DFT results

* PdFe (R-3m): PET-OMat-S (machine-learned potential) (remark: without LO-TO splitting) highest phonon wavenumber at q = 0 (without LO–TO splitting) 238 1/cm
* B2 PtMn, under an applied pressure of 10 GPa: PBE (remark: without LO-TO splitting) highest phonon wavenumber at q = 0 (without LO–TO splitting) 218 1/cm
* YSc3AlInP6 (Pmm2): SevenNet-l3i5 (machine-learned potential) (remark: without LO-TO splitting) highest phonon wavenumber at q = 0 (without LO–TO splitting) 327 1/cm
* pyrite-type MgTe2, -1.5% equibiaxial strain in (111): PBE (remark: without LO-TO splitting) highest phonon wavenumber at q = 0 (without LO–TO splitting) 224 1/cm
* RbYS2 (R-3m): PET-OMAD-S (machine-learned potential) (remark: without LO-TO splitting) highest phonon wavenumber at q = 0 (without LO–TO splitting) 265 1/cm
* WPt2 (Immm): PBE (remark: without LO-TO splitting) highest phonon wavenumber at q = 0 (without LO–TO splitting) 181 1/cm
* TiMo (Cmmm), under uniaxial strain of -2.4% in the [010] direction: EAM (force field) (remark: doubtful: it relaxed to a cell whose proportions differ from the given one's by over 8%; without LO-TO splitting) highest phonon wavenumber at q = 0 (without LO–TO splitting) 294 1/cm
* NbIrCo2 (P4/mmm): r²SCAN (remark: without LO-TO splitting) highest phonon wavenumber at q = 0 (without LO–TO splitting) 241 1/cm
* Y3GaN4 (P3m1), at 8 GPa: PBE (remark: without LO-TO splitting) highest phonon wavenumber at q = 0 (without LO–TO splitting) 639 1/cm
* Bi2O2Se (I4/mmm): PBE (remark: without LO-TO splitting) highest phonon wavenumber at q = 0 (without LO–TO splitting) 417 1/cm
* RhSn (P63/mmc): r²SCAN (remark: without LO-TO splitting) highest phonon wavenumber at q = 0 (without LO–TO splitting) 206 1/cm
* Ge2Si (I-4m2), +2% biaxial strain in the (110) plane, other dimensions held: GFN1-xTB (tight binding) (remark: without LO-TO splitting) highest phonon wavenumber at q = 0 (without LO–TO splitting) 300 1/cm
* ordered Mg0.875Zn0.125O (P2/m), +3% biaxial (010) strain at constant perpendicular cell length: PBE (remark: without LO-TO splitting) highest phonon wavenumber at q = 0 (without LO–TO splitting) 604 1/cm
* HfN (F-43m): SevenNet-0 (machine-learned potential) (remark: without LO-TO splitting) highest phonon wavenumber at q = 0 (without LO–TO splitting) 309 1/cm
* GaAs (P63/mmc): PET-OMat-S (machine-learned potential) (remark: without LO-TO splitting) highest phonon wavenumber at q = 0 (without LO–TO splitting) 155 1/cm [experimental value: GaAs (F-43m): highest zone-centre phonon 269.1 cm⁻¹ (polycrystal, 295 K, micro-Raman)]
* CdZrO3 (R3c): vdW-DF2 (remark: without LO-TO splitting) highest phonon wavenumber at q = 0 (without LO–TO splitting) 697 1/cm
* CTa2 (P-3m1), on the lattice of CV2: MACE-MPA-0 (machine-learned potential) (remark: without LO-TO splitting) highest phonon wavenumber at q = 0 (without LO–TO splitting) 885 1/cm
* In3GaTe3Se (Immm): PET-OMAD-S (machine-learned potential) (remark: without LO-TO splitting) highest phonon wavenumber at q = 0 (without LO–TO splitting) 139 1/cm
* K2CaC2O6 (R-3m), -1.5% biaxial (0001) strain at constant perpendicular cell length: PBE (remark: without LO-TO splitting) highest phonon wavenumber at q = 0 (without LO–TO splitting) 1400 1/cm [experimental value: unstrained K2CaC2O6 (R-3m): highest zone-centre phonon 1401 cm⁻¹ (Raman spectroscopy)]
* LaYO3 (P-3m1), +1% biaxial (10-10) strain at constant perpendicular cell length: MACE-MPA-0 (machine-learned potential) (remark: without LO-TO splitting) highest phonon wavenumber at q = 0 (without LO–TO splitting) 549 1/cm
* Ni2CuSn (R3m): SevenNet-0 (machine-learned potential) (remark: without LO-TO splitting) highest phonon wavenumber at q = 0 (without LO–TO splitting) 192 1/cm
* TaSi3C4 (P3m1): PET-OMat-S (machine-learned potential) (remark: without LO-TO splitting) highest phonon wavenumber at q = 0 (without LO–TO splitting) 844 1/cm
* InSbSe2Te, sheet: PET-OMat-S+D3(BJ) (machine-learned potential) (remark: without LO-TO splitting) highest phonon wavenumber at q = 0 (without LO–TO splitting) 194 1/cm
* Sb3Ga3N4As2 (P3m1): PET-MAD-S 1.6 (machine-learned potential) (remark: without LO-TO splitting) highest phonon wavenumber at q = 0 (without LO–TO splitting) 559 1/cm